Within SevenNet-0 (machine-learned potential), AgLaO2 [R-3m] is found to have a bulk modulus of 86 GPa. Within rigid-ion Morse (force field), rhombohedral Ti2SrBaO6 [R3m] (remark: doubtful) is found to have a volume of 12.5 Å³/atom. Within r2SCAN+D3(BJ), a sheet of InGa2TeSe2 [Cm] (2 layers) is found to have a calculated band gap of 1.44 eV. Within PET-OMat-S (machine-learned potential), monoclinic SbAsAg2Se4 [P2/m] is found to have a volume of 23.0 Å³/atom. Within PBEsol+SOC, cubic AlFe2Mo (110) [Fm-3m] (10.2 Å thin film) (remark: not the ground state) is found to have a work function of 4.80 eV. Within DFT (PBEsol), antiperovskite GaCr3N is found to have a density of states within about 0.4 eV of the Fermi level of 1.050 states/eV per atom. A neutral aluminum vacancy defect (site 3 of 3) in trigonal Al3InAs4 [P3m1] (32-atom supercell) was studied in DD-r2SCANH (remark: doubtful), where its net spin moment of the cell equals 0.500 μB and its largest spin moment on one atom equals 0.062 μB. Within r2SCAN+D3(BJ)-ATM, Ag substituting for Ir in IrN2 [P21/c] (1 in 16) is found to have a calculated gap between filled and empty levels of 0.000 eV. A neutral vanadium vacancy defect (site 1 of 5) in orthorhombic CuV12Ge3 [Pmmm] (pure-element reservoirs, 32-atom supercell) was studied in HSE06 hybrid DFT (remark: doubtful: it includes the strain energy of another functional's geometry), where its formation energy equals 1.97 eV. Within r2SCAN+rVV10, rhombohedral YCaPS [R3m] is found to have a hole mass (harmonic mean over directions) of 0.467 m_e. Within MS1, InGaZnO4 [R3m] is found to have a calculated widest gap near the Fermi level of 1.536 eV and a calculated gap between filled and empty levels of 1.536 eV. When InGaZnO4 (R-3m) is measured, the band gap is 3.27 eV (powder, optical gap). Within SevenNet-l3i5 (machine-learned potential), Au9In3Bi2Sb [R3] is found to have a formation energy of -0.09 eV/atom. trigonal La3GeS2 (11-20) [P-3m1] (6.4 Å thin film) was studied in r2SCAN+SOC, where its density of states within about 0.2 eV of the Fermi level equals 0.698 states/eV per atom. Within r2SCAN meta-GGA, a neutral Yb vacancy in YbCu2 [P63/mmc] (36-atom cell) is found to have a mean outward shift of the defect site's first shell of neighbours of -0.022 Å and a largest shift of a host atom of 0.490 Å. Within DFT (PBEsol), Mg substituting for Ag in BaLa3Ag4 [P4/mmm] (1 in 16) is found to have a substitution energy of 0.36 eV. Within r2SCAN meta-GGA, orthorhombic Zn4CdS2Se3 (100) [Imm2] (3.9 Å thin film) is found to have an ionization potential of 6.04 eV. tetragonal AlIn6Sb7 [I-4m2] was studied in HSE06 hybrid DFT, where its calculated widest gap near the Fermi level equals 0.486 eV and its calculated gap between filled and empty levels equals 0.486 eV. Within r2SCAN meta-GGA, a neutral carbon vacancy defect (next to 1 Hf and 5 Ti) in monoclinic Ti3HfC2Si2 [Pm] (32-atom supercell) is found to have a mean outward shift of the defect site's first shell of neighbours of 0.056 Å and a largest shift of a host atom of 0.267 Å. orthorhombic Sn2InAu4Sb [Pmm2] was studied in r2SCAN+D3(BJ)-ATM, where its formation energy equals -0.11 eV/atom. Barium-site lanthanum in rhombohedral NiBa3O4 [R-3c] (1/12 substitution) was studied in MN15, where its calculated gap between filled and empty levels equals 3.584 eV, its net spin moment of the cell equals 7 μB and its largest spin moment on one atom equals 1.476 μB. A film, in (010) orientation, of In2Sc3Se6 (roughly 12 angstroms thick, using the ordered phase's crystallographic axes) was studied in DFT (PBEsol), where its density of states within about 0.2 eV of the Fermi level equals 0.301 states/eV per atom. monoclinic La6Te3SeS2 [C2/m] was studied in PET-MAD-S 1.6 (machine-learned potential), where its shear modulus (Hill average) equals 31.40 GPa, its Young's modulus (Hill average) equals 81.36 GPa, its Poisson's ratio (Hill average) equals 0.295, its longitudinal speed of sound in a polycrystal equals 4.160 km/s, its transverse speed of sound in a polycrystal equals 2.241 km/s and its elastic Debye temperature equals 239.5 K. cubic MnWTa2 (110) [Fm-3m] (4.4 Å thin film) was studied in PBEsol+DMFT, where its largest lasting moment of a d shell in the paramagnet equals 0.666 μB, its largest instantaneous moment of a d shell equals 2.122 μB and its mass enhancement of the quasiparticles equals 1.261. A neutral B vacancy in Y2Pd6B [P4/mmm] (36-atom cell) was studied in r2SCAN meta-GGA, where its density of states within about 0.4 eV of the Fermi level equals 0.244 states/eV per atom. Within r2SCAN+rVV10, Re substituting for Ti in Heusler TiCo2Al [Fm-3m] (1 in 8) is found to have a substitution energy of 1.32 eV. monoclinic Zn2Au5 (001) [C2/c] (11.0 Å thin film) was studied in HSE12 (remark: doubtful: it includes the strain energy of another functional's geometry), where its surface energy equals 0.96 J/m2. Within HSE06 hybrid DFT, a neutral antimony-on-zirconium antisite defect (17-fold site) in hexagonal Zr5Sb3P [P63/mcm] (pure-element reservoirs, 36-atom supercell) (remark: doubtful: it includes the strain energy of another functional's geometry) is found to have a formation energy of 3.87 eV. The (110) surface of ScHfRhZn [P4mm] (6.9 Å film) was studied in DFT (PBEsol), where its surface energy equals 1.65 J/m2. Within r2SCAN-L, hexagonal Au15Pt [P-6m2] is found to have a density of states within about 0.4 eV of the Fermi level of 0.308 states/eV per atom. Within r2SCAN meta-GGA, gallium-site zinc in cubic GaFeCrV [F-43m] (1/8 substitution) (remark: doubtful) is found to have a lattice constant a of 5.843 Å, a mean distance from the doped site to its 8 nearest neighbours of 2.533 Å and a change in volume per atom of 0.480 %. rhombohedral Sc2Te3 (10-10) [R-3] (8.1 Å thin film) was studied in vdW-DF3-opt1 (remark: doubtful: it includes the strain energy of another functional's geometry), where its surface energy equals 0.65 J/m2. orthorhombic PdTiHf5Sb [Pmm2] was studied in DFT (PBEsol), where its longitudinal speed of sound in a polycrystal equals 4.058 km/s, its transverse speed of sound in a polycrystal equals 2.153 km/s and its elastic Debye temperature equals 266.4 K.